First-principles data

Calculations on 3R-molybdenum ditelluride (space group R3m, no. 160) with rVV10 (remark: without LO-TO splitting) yield a maximum zone-center phonon frequency (no LO-TO splitting) of 268 1/cm. When MoTe2 (P63/mmc) is measured, the highest zone-centre phonon is 290 cm⁻¹ (micro-Raman). With SevenNet-l3i5 (machine-learned potential), we obtain for orthorhombic Ru$_{11}$Ir (space group Pmm2, no. 25) a formation energy of -0.01 eV/atom. With DFT (PBEsol), we obtain for CdI2-type vanadium ditelluride a calculated band-gap energy of 0.00 eV. Calculations on monoclinic Al$_2$WMo (space group C2/m, no. 12) (under biaxial strain of +2% in the (001) plane) with DFT (PBE) yield a D(E) averaged from about 0.2 eV below to about 0.2 eV above E$_F$ of 0.525 states/eV per atom and a Fermi-surface average of v$_F$ of 6.057 10⁵ m/s. With RPBE, we obtain for hexagonal La$_5$Sn$_3$ (space group P6$_3$/mcm, no. 193) a D(E) averaged from about 0.4 eV below to about 0.4 eV above E$_F$ of 1.062 states/eV per atom. Calculations on tetragonal Pd$_3$As (space group I$\bar{4}$, no. 82) ((001) plane strained biaxially by +2%, remaining dimensions unchanged) with DFT (PBE) yield a calculated band-gap energy of 0.00 eV. Calculations on Hf2SrBaO6 (space group P4/mmm) with RPBE (remark: doubtful) yield an orientationally averaged effective hole mass (harmonic average) of 1.307 m0. With SevenNet-0 (machine-learned potential), we obtain for orthorhombic Zr$_3$N$_2$O$_3$ (space group Cmcm, no. 63) a volume of 14.8 Å^3/atom. Calculations on matlockite (PbFCl) (space group P4/nmm) (-4.5% uniaxial strain along [001]) with DFT (PBEsol) yield an average lateral strain of 1.742 %. Calculations on cubic Co$_3$RhAl$_4$ (space group Im$\bar{3}$m, no. 229) (under biaxial strain of -0.75% in the (110) plane) with DFT (PBEsol) yield a D(E) averaged from about 0.2 eV below to about 0.2 eV above E$_F$ of 0.402 states/eV per atom. Calculations on cubic Cr$_3$Fe$_2$NiC (space group Fd$\bar{3}$m, no. 227) with DFT (PBE) yield a maximum site-projected spin moment of 1.960 Bohr magnetons. With PET-MAD-S 1.6 (machine-learned potential), we obtain for B2NP (space group R3m) an isotropic shear modulus μ (Hill approximation) of 163.3 GPa, an E$_{Hill}$ of 395.3 GPa, a c$_{11}$ of 388.4 GPa, a c$_{12}$ of 134.8 GPa, a c$_{13}$ of 99.88 GPa and a c$_{33}$ of 631.2 GPa. With r2SCAN meta-GGA, we obtain for Hf2ZrGeO8 (space group P2) a calculated band-gap energy of 4.21 eV. Calculations on SnGe3SSe3 (space group Pm) with DFT-LDA (remark: doubtful: it includes the strain energy of another functional's geometry) yield a formation energy of -0.28 eV/atom. Calculations on monoclinic MgCdZn$_2$S$_4$ (space group Cm, no. 8) with DFT (PBEsol) yield a m$_e$* of 0.18 m0. Calculations on CaNa2ZrS4 (space group Pc) with DFT (PBEsol) yield a mean distance d$_{avg}$ of the 5 nearest atoms from the Na site of 2.779 angstrom. With MACE-MPA-0 (machine-learned potential), we obtain for CsRe2O6 (space group Fd-3m) a formation energy of -1.84 eV/atom. Calculations on rhombohedral Ge$_5$SiC$_2$ (space group R3m, no. 160) (under biaxial strain of -1% in the (0001) plane) with GFN1-xTB (tight binding) yield a calculated band-gap energy of 0.00 eV. Calculations on SnGeSi4N8 (space group Pm) with DFT (PBE) yield a volume of 11.9 Å^3/atom. With AM05, we obtain for nickeline (nickel arsenide) a lowest zone-center optical phonon frequency (negative if imaginary) of 123.5 1/cm. With r2SCAN+D3(BJ), we obtain for orthorhombic K$_2$NaInAs$_2$ (space group Ibam, no. 72) a calculated E$_g$ (direct) of 1.258 eV. Calculations on Pb2SSe (space group P21/m) (-2.4% uniaxial strain along [001]) with MACE-MPA-0 (machine-learned potential) yield a volume of 28.5 Å^3/atom. With PET-OMat-S (machine-learned potential), we obtain for magnesium oxide a volume of 9.6 Å^3/atom. As measured, MgO (Fm-3m) has a volume of 9.28 Å³/atom (77 K, diffraction). Calculations on orthorhombic AuScSn$_2$O$_6$ (space group Pmm2, no. 25) (under an applied pressure of 2.5 GPa) with DFT (PBE) (remark: doubtful) yield an orientationally averaged effective hole mass (harmonic average) of 2.162 m0.